Calculated properties

Task: estimate the DFT-PBE result for Nb2TiTaC2 (P3m1, trigonal) (2/2 superlattice).
Answer: ΔH_f -0.60 eV atom⁻¹

Task: estimate the PBE+D3(BJ) result for a sheet of Hf2N2IBr (two layers, parallel, I over Hf).
Answer: adhesion energy between the two layers 0.329 J m⁻²

Task: estimate the MACE-MPA-0 (machine-learned potential) result for NaKH2O2 (Pm, monoclinic).
Answer: bulk modulus 11 GPa

Task: estimate the DFT-PBEsol result for CrAlTa2Ti4C4 (P-3m1, trigonal) (2/2 superlattice).
Answer: ΔH_f -0.63 eV atom⁻¹

Task: estimate the rSCAN result for YAlGe (Cmcm) (remark: doubtful: it includes the strain energy of another functional's geometry).
Answer: ΔH_f -0.74 eV atom⁻¹

Q: What does DFT-r2SCAN give for a sheet of Ga2SeS (180°-twisted bilayer, Se-on-Ga stacking)?
A: The computed band gap E_g is 2.10 eV.

Task: estimate the PBE0+D3(BJ) result for TiZrSr2O6 (P4/mmm, tetragonal) (1/1 superlattice).
Answer: computed band gap E_g 4.10 eV

Q: What does DFT-PBEsol give for AlScCu2O4 (P-6m2, hexagonal) (2/2 superlattice)?
A: The effective mass of electrons is 0.66 m_0.

Task: estimate the DFT (LDA) result for Ti2Ta3Hf3 (Pmmm, orthorhombic) (1/1 superlattice) (remark: doubtful).
Answer: V/N 17.9 A^3/atom

Q: What does DFT-PBEsol give for alpha-MoSi2 (I4/mmm, tetragonal)?
A: The V/N is 13.3 A^3/atom.
Experiment gives it a volume of 13.42 Å³/atom (diffraction).

Task: estimate the revPBE+D3(BJ) result for CdCaCl4 (C2/m, monoclinic) (remark: doubtful: it includes the strain energy of another functional's geometry).
Answer: ΔH_f -1.87 eV atom⁻¹

Q: What does DFT-PBE give for TaN (P-62m, hexagonal)?
A: The average DOS within approximately ±0.4 eV of the Fermi level is 0.111 states/eV per atom.

Task: estimate the DFT-PBEsol result for Ni3Pt3CoMn (Pmm2, orthorhombic) (1/1 superlattice).
Answer: average bond length from Co to its 12 closest atoms 2.594 angstrom

Q: What does DFT-PBEsol give for PdNiSiGe (P21) (2 + 2 superlattice)?
A: The ΔH_f is -0.48 eV atom⁻¹.

Task: estimate the rev-vdW-DF2 result for MoTaSe4 (P-6m2, hexagonal).
Answer: V/N 21.3 A^3/atom

Task: estimate the MACE-MPA-0 (machine-learned potential) result for Ni3Co3N2 (P312, trigonal) (2/2 superlattice).
Answer: bulk modulus 190 GPa